Computed values

Within vdW-DF, orthorhombic RuPtCu2Al2 (#42) is found to have a density of electronic states g(E) within roughly 0.2 eV on either side of the Fermi level of 0.526 states/eV per atom.

Within r2SCAN+SOC, tetragonal Pd2NiIn (#123) is found to have a density of electronic states g(E) within roughly 0.2 eV on either side of the Fermi level of 0.687 states/eV per atom, a maximum local spin moment of 0.609 μ_B and a largest single-atom μ_orb (magnitude) of 0.054 μ_B.

Within PBEsol, tetragonal Fr2PdF5 (#123) (+0.5% biaxial strain in the (001) plane) is found to have a density of electronic states g(E) within roughly 0.2 eV on either side of the Fermi level of 0.070 states/eV per atom, a ΔE vs. the undeformed cell of -0.125 meV atom⁻¹ and a direction-averaged in-plane stress σ_ip (positive for tension) of 0.186 GPa.

Within r2SCAN, monoclinic ordered Zr2Te2.5S0.5 (#12) (-1.5% biaxial strain in the (010) plane) (remark: doubtful) is found to have a density of electronic states g(E) within roughly 0.2 eV on either side of the Fermi level of 0.349 states/eV per atom.

Within HSE06, Cu3BiTe4 (C2/m) is found to have a density of electronic states g(E) within roughly 0.2 eV on either side of the Fermi level of 0.303 states/eV per atom.

Within PBEsol, tetragonal V4Nb5 (#139) is found to have a density of electronic states g(E) within roughly 0.2 eV on either side of the Fermi level of 1.503 states/eV per atom.

Within r2SCAN+D3(BJ)-ATM, tetragonal Mo5RuGe2 (#115) is found to have a density of electronic states g(E) within roughly 0.2 eV on either side of the Fermi level of 0.652 states/eV per atom.

monoclinic Ta3NbO5 (#8) (on the lattice of Ta3NbN5) was studied in PBEsol, where its density of electronic states g(E) within roughly 0.2 eV on either side of the Fermi level equals 0.344 states/eV per atom.

Within vdW-DF-cx, Hf2TiW3C2 (P3m1) (+1.5% biaxial strain in the (0001) plane) is found to have a density of electronic states g(E) within roughly 0.2 eV on either side of the Fermi level of 0.977 states/eV per atom.

Zr2I5F (Amm2) was studied in vdW-DF3-opt2, where its density of electronic states g(E) within roughly 0.2 eV on either side of the Fermi level equals 0.217 states/eV per atom.

tetragonal Pd8Te (#139) was studied in BEEF-vdW, where its density of electronic states g(E) within roughly 0.2 eV on either side of the Fermi level equals 1.049 states/eV per atom.

Within r2SCAN, TiCo8 (I4/mmm) (remark: doubtful) is found to have a density of electronic states g(E) within roughly 0.2 eV on either side of the Fermi level of 0.776 states/eV per atom, a spin polarization P close to the Fermi level of -70.27 % and a maximum local spin moment of 1.692 μ_B.

monoclinic ScCu5Au4 (#12) was studied in PBEsol, where its density of electronic states g(E) within roughly 0.2 eV on either side of the Fermi level equals 0.349 states/eV per atom.

Experiment gives Mn3Ga (I4/mmm) an ordered moment of 3 μB (powder, for Mn, neutron diffraction). cubic Mn3Ga (#221) was studied in AM05+SOC, where its density of electronic states g(E) within roughly 0.2 eV on either side of the Fermi level equals 1.168 states/eV per atom, its maximum local spin moment equals 2.902 μ_B and its largest single-atom μ_orb (magnitude) equals 0.009 μ_B.

cubic Nb3Ru (#223) (-1% uniaxial strain along [111]) was studied in r2SCAN+rVV10, where its density of electronic states g(E) within roughly 0.2 eV on either side of the Fermi level equals 0.662 states/eV per atom, its ΔE vs. the undeformed cell equals 0.873 meV atom⁻¹ and its uniaxial normal stress (compression negative) equals -1.656 GPa.

AuPb (P63/mmc) was studied in PBEsol, where its density of electronic states g(E) within roughly 0.2 eV on either side of the Fermi level equals 0.331 states/eV per atom, its average Fermi velocity equals 11.85 10⁵ m/s, its Hill-averaged shear modulus G_H equals 17.51 GPa, its Young's modulus (Voigt–Reuss–Hill average) equals 48.68 GPa, its C11 equals 85.65 GPa and its C12 equals 67.39 GPa.